r²SCAN predicts that a neutral gold vacancy (VAu) in AuRuZn2 (#123) (cell size N_atoms = 32) has a DOS within ~0.4 eV of EF of 0.417 states/eV per atom.
r²SCAN+SOC gives neutral indium on the lanthanum site (InLa) (14-fold site) in C2In3La9 (#164) (cell size N_atoms = 28) a DOS within ~0.4 eV of EF of 0.723 states/eV per atom.
r²SCAN predicts that the (101) surface of BaLa2O2 (I4/mmm) (12.2 Å film) has a DOS within ~0.2 eV of EF of 0.926 states/eV per atom.
r²SCAN predicts that Ge2PdY (#11) has a DOS within ~0.2 eV of EF of 0.307 states/eV per atom.
r²SCAN predicts that the GeMn3Sc2 (10-10) surface (#194) (thickness t = 4.2 Å) (remark: doubtful: it includes the strain energy of another functional's geometry) has an E_surf of 1.5 J m⁻².
PBEsol0 predicts that LiCu3TiTe4 (P-43m) has a calculated energy band gap of 2.4 eV. In the lab, it shows a band gap of 1.34 eV (powder, diffuse reflectance).
HSE06+D3(BJ) predicts that a neutral S vacancy (site 2 of 2) in Pt5S4Se6 (P-3m1) (45-atom cell) has a calculated max. energy gap near EF of 0.322 eV and a calculated E_gap (HOMO-LUMO) of 0.141 eV.
GGA-PBEsol predicts that a (10-10) film of AuCo3Sn2 (thickness t ≈ 11 Å (ordered-cell indices), In substitution at the outermost Sn sites) has a WF of 4.5 eV.
r²SCAN+D3(BJ) predicts that the Al2Ga2NP3 (11-20) surface (#160) (thickness t = 5.5 Å) has an E_surf of 1.0 J m⁻².
optPBE-vdW gives the CaGeTa (101) surface (#129) (thickness t = 7.2 Å) a WF of 2.8 eV.
HSE06 predicts that H4CoO2Br2 (C2/m) (remark: doubtful) has a calculated max. energy gap near EF of 4.021 eV.
HSE06 gives the Cu2PdTi2 (110) surface (#129) (thickness t = 6.7 Å) a calculated energy band gap of 0.0 eV.